Compound & Space group & Case & experiment & Method & Formation energy [eV/atom] \\
\hline
Al4CO4 & Cmc21 & - & formation enthalpy -2303 kJ/mol, or -2.652 eV/atom (powder, 298.15 K, vapour pressure measurements) & r²SCAN+rVV10 & -2.54 \\
SrCa$_2$Ru$_2$Al$_2$B & P4/mmm, no. 123 & - & - & r²SCAN & -0.41 \\
Al$_2$TeO$_6$ & P$\bar{3}$1m, no. 162 & - & - & r²SCAN & -2.29 \\
Ge$_3$Ir$_2$S$_3$ & R$\bar{3}$, no. 148 & - & - & r²SCAN & -0.49 \\
HfCoPt6 & Fm-3m & - & - & r²SCAN & -0.60 \\
Zr$_5$Ge$_4$ & P4$_1$2$_1$2, no. 92 & - & - & r²SCAN & -0.92 \\
Ba$_6$Ca$_5$Au$_4$Si$_2$ & Amm2, no. 38 & spin polarization neglected & - & r²SCAN & -0.51 \\
KMnTe$_2$ & I$\bar{4}$m2, no. 119 & - & - & r²SCAN & -0.74 \\
PbBiInSn6Te9 & P3 & - & - & r²SCAN & -0.29 \\
MoTe$_2$ & R3m, no. 160 & - & MoTe2 (P21/m): formation enthalpy -84 kJ/mol (powder, 298.15 K, quoted from O'Hare and Hope) & HSE06+D3 & -0.33 \\
TlNiO$_3$ & Pnma, no. 62 & - & - & r²SCAN & -0.89 \\
RuSb$_2$O$_6$ & P4$_2$/mnm, no. 136 & - & - & r²SCAN & -1.31 \\
FeSb$_2$ & Pnnm, no. 58 & - & formation enthalpy -15.1 kJ/mol (298 K) & r²SCAN & 0.07 \\
Zn$_2$SiO$_4$-III & Pnma, no. 62 & - & Zn2SiO4 (R-3): formation enthalpy -1636.7 kJ/mol, or -2.4233 eV/atom (298 K) & r²SCAN & -2.25 \\
Li$_3$BiZn$_2$O$_6$ & P3$_1$12, no. 151 & - & - & r²SCAN+rVV10 & -1.69 \\
Sc$_7$In$_2$B$_{10}$Sb & P3m1, no. 156 & - & - & r²SCAN & -0.75 \\
CsCuTiSeS2 & P21 & - & - & r²SCAN+rVV10 & -1.27 \\
Li3Sr2AgTe4 & P-3m1 & - & - & r²SCAN+rVV10 & -1.35 \\
ScCoGa & Pnma, no. 62 & - & - & r²SCAN & -0.48 \\
VW$_4$Bi & P4/nmm, no. 129 & - & - & r²SCAN & 0.03 \\
Ba$_2$BiGaO$_6$ & Fm$\bar{3}$m, no. 225 & - & - & r²SCAN+rVV10 & -2.25 \\
Nb$_3$OsN & Im$\bar{3}$, no. 204 & - & - & r²SCAN & -0.61 \\
Li$_3$(CO$_3$)(OH) & P2$_1$/c, no. 14 & - & - & HSE06+D3 & -1.89 \\
Sc5As2S & Pnma & - & - & r²SCAN & -1.35 \\
GaBH4 & F-43m & - & - & r²SCAN+rVV10 & 0.10 \\
Ti$_4$Ta$_2$Sn$_3$C$_4$ & P6$_3$/mmc, no. 194 & - & - & r²SCAN & -0.73 \\
LiAgZnSnTe$_4$ & I$\bar{4}$, no. 82 & - & - & r²SCAN+rVV10 & -0.44 \\
CoNi$_3$ & R$\bar{3}$m, no. 166 & - & - & r²SCAN & 0.02 \\
Cs$_2$SrF$_4$ & Pbam, no. 55 & - & - & r²SCAN+rVV10 & -3.46 \\
Ni$_3$Ge$_2$ & P6$_3$/m, no. 176 & - & - & r²SCAN & -0.24 \\
Ti$_{16}$Os$_{16}$Ir$_{16}$Ga$_{15}$Ge & Cm, no. 8 & - & - & r²SCAN & -0.71 \\
Ir2Sn3 & P63/mmc & - & - & r²SCAN & -0.26 \\